Calculated properties

niobium carbide (P6_3/mmc) was studied in r²SCAN, where its modulus of elasticity in shear equals 203 GPa and its E-modulus equals 498 GPa. In experiments on NbC (Fm-3m), the shear modulus is 167 GPa (average shear modulus) and the Young's modulus is 455 GPa (nanoindentation).

Within r²SCAN, B2O3 (Cc) is found to have a ΔE vs. competing phases of 26 meV per atom.